crystal & symmetry & system & method & remark & result & experimental value \\
\hline
NaZr2(PO4)3 & R-3c & no spin & HSE06 hybrid DFT & - & calculated minimum direct band gap 6.27 eV; theoretical density 3.17 g/cm3 & NaZr2(PO4)3 (R-3c): density = 3.21 g/cm³ (single crystal, directly measured density) \\
Sc2ZrN3 & Immm, no. 71 & (103) surface & r2SCAN meta-GGA & on (103), with the saddle 0.58 eV below the gas & dissociative adsorption barrier of gas-phase H2O (r2SCAN) 0.00 eV & - \\
beta-NiZn & Pm-3m, no. 221 & (110) surface & r2SCAN meta-GGA & - & workfunction 4.83 eV & - \\
Sc5Hf5Si6 & Amm2 & - & r2SCAN+rVV10 & - & formation energy -0.80 eV/atom & - \\
Sn2Te5 & C2/m, no. 12 & - & r2SCAN meta-GGA & - & calculated derivative of the energy gap with respect to ln V 6.50 eV; calculated hydrostatic deformation potential of the lowest direct gap (dE_g^dir/dlnV) 2.62 eV & - \\
Y16MgRu15O48 & P-1, no. 2 & - & HSE06 hybrid DFT & - & calculated VBM–CBM gap 0.38 eV & - \\
sodium orthoplumbate (Na4PbO4) & P-1, no. 2 & (101) surface & r2SCAN+rVV10 & - & ionization energy 4.75 eV & - \\
hexagonal BaAl2O4 & P63 & interstitial Ag & r2SCAN, against HSE06's band edges & - & donor ionization energy ΔE_D from the conduction band edge 1.44 eV; depth of the deepest CTL from the closest band edge 1.44 eV; acceptor ionisation energy (E_A − E_V) 4.36 eV & - \\
Mg18Zn18TeSe17S18 & P3m1, no. 156 & - & r2SCANh & - & formation energy -1.27 eV/atom & - \\
K2GeTe4 & P21/c & - & r2SCAN meta-GGA & - & Wulff-shape surface energy Σγ_hkl A_hkl/ΣA_hkl 0.13 J m-2; Wulff area ratio A_{hkl}/A_total for the dominant form 53 %; flatness of the crystal's equilibrium form 2.406; Wulff shape elongation 1.53; formation energy of a 5 nm nanoparticle -0.624 eV/atom & - \\
Fe5Sn & C2/m, no. 12 & (201) surface & r2SCAN meta-GGA & - & γ_surf 1.88 J m-2 & - \\
tetraarsenic tetraselenide (As4Se4) & P21/c, no. 14 & - & HSE06+D3 & - & net magnetization 0.00 Bohr magnetons per atom & - \\
beta-tin monosulfide & Cmcm, no. 63 & - & HSE06+D3 & - & atomic volume 22.6 Å³/atom & SnS (Pnma): volume = 24.31 Å³/atom (diffraction) \\
Eu3(BO3)2 & C2/c, no. 15 & - & HSE06 hybrid DFT & - & calculated VBM–CBM gap 2.36 eV & - \\
Ti3SnO8 & P2/m, no. 10 & - & HSE06 hybrid DFT & - & calculated minimum direct band gap 3.44 eV; calculated energy gap including spin-orbit interaction 3.44 eV & - \\
Sc5S2 & C2/c & - & r2SCAN+rVV10 & - & atomic volume 20.1 Å³/atom & - \\